Calculated properties

wurtzite boron phosphide
functional: PBE+D3(BJ)
ΔHf: -0.5 eV atom⁻¹
lab value: BP (F-43m): formation enthalpy = -115 kJ/mol (give or take 0.024, from β-rhombohedral boron and white phosphorus, at 298 K, by fluorine combustion calorimetry)

orthorhombic GaCuAsBr (space group I2₁2₁2₁, #24)
functional: rSCAN
remark: doubtful: it includes the strain energy of another functional's geometry
ΔHf: -0.3 eV atom⁻¹

Fe5NiTe6 (space group P-3m1)
functional: PET-OMat-S (machine-learned potential)
ΔHf: 0.0 eV atom⁻¹

tetragonal NbSiAs (space group P4/nmm, #129)
functional: PBE
ΔHf: -0.6 eV atom⁻¹

tetragonal Ni₄Pd₂PtFe (space group P4mm, #99)
functional: PET-OMat-S (machine-learned potential)
ΔHf: -0.1 eV atom⁻¹

hexagonal Ni₆MgGe₆ (space group P6/mmm, #191)
functional: PBE
ΔHf: -0.3 eV atom⁻¹

rhombohedral V₁₇Lu₂C₃ (space group R-3m, #166)
functional: PBE
ΔHf: -0.1 eV atom⁻¹

InGa2Al5N8 (space group P-42m)
functional: vdW-DF
remark: doubtful: it includes the strain energy of another functional's geometry
ΔHf: -1.1 eV atom⁻¹

Mg3InGaO6 (space group R3m)
functional: SevenNet-l3i5 (machine-learned potential)
ΔHf: -2.2 eV atom⁻¹

tetragonal AlCu₂N₂I (space group I-4m2, #119)
functional: r²SCAN
remark: doubtful: it includes the strain energy of another functional's geometry
ΔHf: 0.0 eV atom⁻¹

trigonal ordered Hg₀.₃₇₅Zn₀.₆₂₅Se (space group P3m1, #156)
functional: PBE
ΔHf: -0.5 eV atom⁻¹

orthorhombic tantalum pentoxide (Ta₂O₅) (space group Pbam, #55)
functional: PBE
remark: doubtful: it includes the strain energy of another functional's geometry
ΔHf: -2.7 eV atom⁻¹
lab value: Ta2O5 (phase not stated): formation enthalpy = -2090 kJ/mol (298 K)

monoclinic PtHfSe₄ (space group P2/m, #10)
functional: SevenNet-0+D3(BJ) (machine-learned potential)
ΔHf: -0.8 eV atom⁻¹

orthorhombic MoW₂O₉ (space group Cmmm, #65)
functional: WC
ΔHf: -2.2 eV atom⁻¹

monoclinic Ir₃TiO₈ (space group P2/m, #10)
functional: vdW-DF2
ΔHf: -1.7 eV atom⁻¹

orthorhombic V₂Ti₃MoN₆ (space group Pmm2, #25)
functional: WC
remark: doubtful: it includes the strain energy of another functional's geometry
ΔHf: -1.4 eV atom⁻¹